{"compound": "SnCdCuAgSe4", "space_group": "#82", "method": "MACE-MPA-0 (machine-learned potential)", "shear modulus (Hill average) [GPa]": 13.61, "Young's modulus (Hill average) [GPa]": 37.05, "elastic constant C11 [GPa]": 52.68, "elastic constant C12 [GPa]": 37.34, "elastic constant C13 [GPa]": 40.50, "elastic constant C33 [GPa]": 60.54}
{"compound": "Sn2Au3Ag3", "space_group": "#31", "system": "superlattice with 2/2 periodicity", "method": "PET-MAD-S 1.6 (machine-learned potential)", "shear modulus (Hill average) [GPa]": 15.26, "Young's modulus (Hill average) [GPa]": 43.19, "Poisson's ratio (Hill average)": 0.415, "longitudinal speed of sound in a polycrystal [km/s]": 2.899, "transverse speed of sound in a polycrystal [km/s]": 1.107, "elastic Debye temperature [K]": 139.6}
{"compound": "PtV2Nb2", "space_group": "#10", "system": "superlattice with 1/1 periodicity", "method": "PET-MAD-S 1.6 (machine-learned potential)", "shear modulus (Hill average) [GPa]": 57.31, "Young's modulus (Hill average) [GPa]": 154.4, "Poisson's ratio (Hill average)": 0.347, "longitudinal speed of sound in a polycrystal [km/s]": 4.876, "transverse speed of sound in a polycrystal [km/s]": 2.362, "elastic Debye temperature [K]": 316.2}
{"compound": "Zr3Hf3CN", "space_group": "#149", "system": "superlattice with 2/2 periodicity", "method": "PET-OMAD-S (machine-learned potential)", "shear modulus (Hill average) [GPa]": 64.57, "Young's modulus (Hill average) [GPa]": 165.7, "elastic constant C11 [GPa]": 210.0, "elastic constant C12 [GPa]": 88.51, "elastic constant C13 [GPa]": 81.03, "elastic constant C33 [GPa]": 222.3}
{"compound": "PtPdNiAl", "space_group": "Pmmm", "method": "PET-OMat-S (machine-learned potential)", "shear modulus (Hill average) [GPa]": 71.96, "Young's modulus (Hill average) [GPa]": 191.2, "highest zone-centre vibration of the computed cell [cm⁻¹]": 266.7, "Poisson's ratio (Hill average)": 0.329, "longitudinal speed of sound in a polycrystal [km/s]": 4.907, "transverse speed of sound in a polycrystal [km/s]": 2.479}
{"compound": "Au3Ag3In2Sb2", "space_group": "#11", "system": "superlattice with 2/2 periodicity", "method": "PET-OMAD-S (machine-learned potential)", "remark": "doubtful: it relaxed to a cell whose proportions differ from the given one's by over 8%", "shear modulus (Hill average) [GPa]": 14.80, "Young's modulus (Hill average) [GPa]": 41.95, "Poisson's ratio (Hill average)": 0.417, "longitudinal speed of sound in a polycrystal [km/s]": 3.033, "transverse speed of sound in a polycrystal [km/s]": 1.143, "elastic Debye temperature [K]": 141.5}
{"compound": "Ti2Ru3BiSb", "space_group": "R3m", "system": "1 + 1 superlattice", "method": "MACE-MPA-0 (machine-learned potential)", "shear modulus (Hill average) [GPa]": 75.20, "Young's modulus (Hill average) [GPa]": 200.1, "elastic constant C11 [GPa]": 312.6, "elastic constant C12 [GPa]": 147.3, "elastic constant C13 [GPa]": 140.4, "elastic constant C33 [GPa]": 288.3}
{"compound": "Ni3Co2Fe3Mo2", "space_group": "#6", "system": "superlattice with 1/1 periodicity", "method": "MACE-MPA-0 (machine-learned potential)", "shear modulus (Hill average) [GPa]": 79.22, "Young's modulus (Hill average) [GPa]": 208.6, "Poisson's ratio (Hill average)": 0.317, "longitudinal speed of sound in a polycrystal [km/s]": 5.682, "transverse speed of sound in a polycrystal [km/s]": 2.944, "elastic Debye temperature [K]": 430.1}
{"compound": "SnCeO4", "space_group": "#166", "system": "superlattice with 2/2 periodicity", "method": "DFT (r2SCAN)", "shear modulus (Hill average) [GPa]": 65.75, "Young's modulus (Hill average) [GPa]": 177.7, "Poisson's ratio (Hill average)": 0.351, "longitudinal speed of sound in a polycrystal [km/s]": 6.256, "transverse speed of sound in a polycrystal [km/s]": 2.994, "elastic Debye temperature [K]": 435.7}
{"compound": "AlScO3", "space_group": "#221", "method": "MACE-MPA-0 (machine-learned potential)", "shear modulus (Hill average) [GPa]": 124.8, "Young's modulus (Hill average) [GPa]": 314.0, "elastic constant C11 [GPa]": 421.1, "elastic constant C12 [GPa]": 114.1, "elastic constant C44 [GPa]": 108.6, "highest zone-centre vibration of the computed cell [cm⁻¹]": 844.5, "lab value": "AlScO3 (perovskite, Pnma): shear modulus = 140 GPa (isotropic aggregate value)"}
{"compound": "Sr2Au", "space_group": "Fm-3m", "method": "PET-OMat-S (machine-learned potential)", "shear modulus (Hill average) [GPa]": 5.68, "Young's modulus (Hill average) [GPa]": 15.83, "elastic constant C11 [GPa]": 51.09, "elastic constant C12 [GPa]": 11.44, "elastic constant C44 [GPa]": 1.57, "highest zone-centre vibration of the computed cell [cm⁻¹]": 119.0}
{"compound": "zinc-blende GaN", "space_group": "#216", "method": "DFT (LDA)", "shear modulus (Hill average) [GPa]": 111.6, "Young's modulus (Hill average) [GPa]": 281.9, "elastic constant C11 [GPa]": 286.4, "elastic constant C12 [GPa]": 154.9, "elastic constant C44 [GPa]": 159.0, "Poisson's ratio (Hill average)": 0.264, "lab value": "C11 = 285 GPa (4.7 K, picosecond acoustics); GaN (F-43m): Young's modulus = 293 GPa (film, Berkovich nanoindentation), C12 = 149 GPa (film, 515 nm, 295 K, surface Brillouin scattering), C44 = 157.7 GPa (film, 515 nm, 295 K, surface Brillouin scattering); GaN (P63mc): shear modulus = 118 GPa, Poisson's ratio = 0.23 (biaxial strain, survey of literature data, x-ray lattice strain)"}
{"compound": "PbSnIr2", "space_group": "#187", "method": "PET-OMat-S (machine-learned potential)", "shear modulus (Hill average) [GPa]": 45.11, "Young's modulus (Hill average) [GPa]": 121.5, "elastic constant C11 [GPa]": 158.3, "elastic constant C12 [GPa]": 107.4, "elastic constant C13 [GPa]": 113.3, "elastic constant C33 [GPa]": 227.8}
{"compound": "Pd3Pt2Co2Fe", "space_group": "#129", "system": "superlattice with 2/2 periodicity", "method": "EAM (force field)", "shear modulus (Hill average) [GPa]": 60.87, "Young's modulus (Hill average) [GPa]": 166.9, "Poisson's ratio (Hill average)": 0.371, "longitudinal speed of sound in a polycrystal [km/s]": 4.676, "transverse speed of sound in a polycrystal [km/s]": 2.119, "elastic Debye temperature [K]": 298.6}
{"compound": "GaAlN2", "space_group": "#160", "system": "superlattice with 1/1 periodicity", "method": "PET-MAD-S 1.6 (machine-learned potential)", "shear modulus (Hill average) [GPa]": 121.6, "Young's modulus (Hill average) [GPa]": 302.3, "Poisson's ratio (Hill average)": 0.243, "Vickers hardness (empirical estimate) [GPa]": 18.36, "longitudinal speed of sound in a polycrystal [km/s]": 8.687, "transverse speed of sound in a polycrystal [km/s]": 5.062}
{"compound": "CoCuPtAl2", "space_group": "Pmn21", "system": "2 + 2 superlattice", "method": "PET-OMat-S (machine-learned potential)", "shear modulus (Hill average) [GPa]": 63.09, "Young's modulus (Hill average) [GPa]": 165.5, "Poisson's ratio (Hill average)": 0.312, "longitudinal speed of sound in a polycrystal [km/s]": 5.015, "transverse speed of sound in a polycrystal [km/s]": 2.622, "elastic Debye temperature [K]": 367.2}
{"compound": "Al6TiZr", "space_group": "#107", "system": "superlattice with 1/1 periodicity", "method": "PET-OMat-S (machine-learned potential)", "shear modulus (Hill average) [GPa]": 75.01, "Young's modulus (Hill average) [GPa]": 180.5, "highest zone-centre vibration of the computed cell [cm⁻¹]": 341.0, "Poisson's ratio (Hill average)": 0.203, "longitudinal speed of sound in a polycrystal [km/s]": 7.322, "transverse speed of sound in a polycrystal [km/s]": 4.468}
{"compound": "Cr2NbTaC2", "space_group": "#156", "method": "PET-OMat-S (machine-learned potential)", "shear modulus (Hill average) [GPa]": 98.90, "Young's modulus (Hill average) [GPa]": 258.9, "elastic constant C11 [GPa]": 410.2, "elastic constant C12 [GPa]": 130.5, "elastic constant C13 [GPa]": 139.6, "elastic constant C33 [GPa]": 394.0}
{"compound": "Mn2TiB", "space_group": "#63", "method": "MACE-MPA-0 (machine-learned potential)", "shear modulus (Hill average) [GPa]": 106.1, "Young's modulus (Hill average) [GPa]": 269.6, "highest zone-centre vibration of the computed cell [cm⁻¹]": 484.9, "Poisson's ratio (Hill average)": 0.271, "longitudinal speed of sound in a polycrystal [km/s]": 7.174, "transverse speed of sound in a polycrystal [km/s]": 4.022}
{"compound": "Mn2WCrO8", "space_group": "#38", "system": "superlattice with 1/1 periodicity", "method": "MACE-MPA-0 (machine-learned potential)", "shear modulus (Hill average) [GPa]": 23.86, "Young's modulus (Hill average) [GPa]": 60.56, "highest zone-centre vibration of the computed cell [cm⁻¹]": 881.2, "Poisson's ratio (Hill average)": 0.269, "longitudinal speed of sound in a polycrystal [km/s]": 4.111, "transverse speed of sound in a polycrystal [km/s]": 2.312}
{"compound": "Fr2ZnCdAs2", "space_group": "P-6m2", "system": "1 + 1 superlattice", "method": "DFT-PBEsol", "shear modulus (Hill average) [GPa]": 16.45, "Young's modulus (Hill average) [GPa]": 41.67, "elastic constant C11 [GPa]": 70.05, "elastic constant C12 [GPa]": 31.67, "elastic constant C13 [GPa]": 8.89, "elastic constant C33 [GPa]": 43.80}
{"compound": "V2Co2Se3S3", "space_group": "#2", "system": "superlattice with 2/2 periodicity", "method": "MACE-MPA-0 (machine-learned potential)", "shear modulus (Hill average) [GPa]": 39.56, "Young's modulus (Hill average) [GPa]": 99.23, "Poisson's ratio (Hill average)": 0.254, "longitudinal speed of sound in a polycrystal [km/s]": 4.671, "transverse speed of sound in a polycrystal [km/s]": 2.682, "elastic Debye temperature [K]": 347.0}
{"compound": "CsCl-type AlPd", "method": "PET-OMat-S (machine-learned potential)", "shear modulus (Hill average) [GPa]": 50.62, "Young's modulus (Hill average) [GPa]": 136.4, "elastic constant C11 [GPa]": 183.6, "elastic constant C12 [GPa]": 130.9, "elastic constant C44 [GPa]": 78.29, "Poisson's ratio (Hill average)": 0.347}
{"compound": "NiTa2ZrSi4", "space_group": "#6", "method": "SevenNet-0 (machine-learned potential)", "shear modulus (Hill average) [GPa]": 46.19, "Young's modulus (Hill average) [GPa]": 125.3, "highest zone-centre vibration of the computed cell [cm⁻¹]": 427.0, "Poisson's ratio (Hill average)": 0.356, "longitudinal speed of sound in a polycrystal [km/s]": 5.027, "transverse speed of sound in a polycrystal [km/s]": 2.374}
{"compound": "CuGeAsS", "space_group": "#160", "method": "MACE-MPA-0 (machine-learned potential)", "shear modulus (Hill average) [GPa]": 26.17, "Young's modulus (Hill average) [GPa]": 68.74, "elastic constant C11 [GPa]": 100.9, "elastic constant C12 [GPa]": 47.92, "elastic constant C13 [GPa]": 32.37, "elastic constant C33 [GPa]": 125.1}
{"compound": "Cu2EuBaSe2F2", "space_group": "#99", "system": "superlattice with 1/1 periodicity", "method": "SevenNet-0 (machine-learned potential)", "shear modulus (Hill average) [GPa]": 20.20, "Young's modulus (Hill average) [GPa]": 54.39, "highest zone-centre vibration of the computed cell [cm⁻¹]": 266.5, "Poisson's ratio (Hill average)": 0.346, "longitudinal speed of sound in a polycrystal [km/s]": 3.624, "transverse speed of sound in a polycrystal [km/s]": 1.758}
{"compound": "RuPdBaSi2", "space_group": "#119", "method": "PET-OMAD-S (machine-learned potential)", "shear modulus (Hill average) [GPa]": 44.92, "Young's modulus (Hill average) [GPa]": 110.5, "elastic constant C11 [GPa]": 170.3, "elastic constant C12 [GPa]": 60.40, "elastic constant C13 [GPa]": 52.05, "elastic constant C33 [GPa]": 55.75}
{"compound": "WMo", "space_group": "#129", "system": "superlattice with 2/2 periodicity", "method": "PET-OMAD-S (machine-learned potential)", "shear modulus (Hill average) [GPa]": 107.1, "Young's modulus (Hill average) [GPa]": 284.8, "Poisson's ratio (Hill average)": 0.329, "longitudinal speed of sound in a polycrystal [km/s]": 5.304, "transverse speed of sound in a polycrystal [km/s]": 2.675, "elastic Debye temperature [K]": 358.0}
{"compound": "Cu2AgI2Br2", "space_group": "#35", "system": "superlattice with 1/1 periodicity", "method": "PET-MAD-S 1.6 (machine-learned potential)", "shear modulus (Hill average) [GPa]": 6.26, "Young's modulus (Hill average) [GPa]": 17.06, "highest zone-centre vibration of the computed cell [cm⁻¹]": 175.3, "Poisson's ratio (Hill average)": 0.362, "longitudinal speed of sound in a polycrystal [km/s]": 2.363, "transverse speed of sound in a polycrystal [km/s]": 1.099}
{"compound": "CuAlPd2", "space_group": "#51", "system": "superlattice with 2/2 periodicity", "method": "SevenNet-0 (machine-learned potential)", "shear modulus (Hill average) [GPa]": 27.53, "Young's modulus (Hill average) [GPa]": 78.05, "Poisson's ratio (Hill average)": 0.417, "longitudinal speed of sound in a polycrystal [km/s]": 4.652, "transverse speed of sound in a polycrystal [km/s]": 1.751, "elastic Debye temperature [K]": 245.3}
{"compound": "Sn2Cr3V3", "space_group": "#148", "system": "superlattice with 2/2 periodicity", "method": "SevenNet-0 (machine-learned potential)", "shear modulus (Hill average) [GPa]": 35.89, "Young's modulus (Hill average) [GPa]": 100.4, "Poisson's ratio (Hill average)": 0.399, "longitudinal speed of sound in a polycrystal [km/s]": 5.197, "transverse speed of sound in a polycrystal [km/s]": 2.129, "elastic Debye temperature [K]": 295.4}
{"compound": "Al4ScLa", "space_group": "#51", "system": "superlattice with 2/2 periodicity", "method": "SevenNet-0 (machine-learned potential)", "shear modulus (Hill average) [GPa]": 24.52, "Young's modulus (Hill average) [GPa]": 66.47, "Poisson's ratio (Hill average)": 0.356, "longitudinal speed of sound in a polycrystal [km/s]": 5.263, "transverse speed of sound in a polycrystal [km/s]": 2.491, "elastic Debye temperature [K]": 305.2}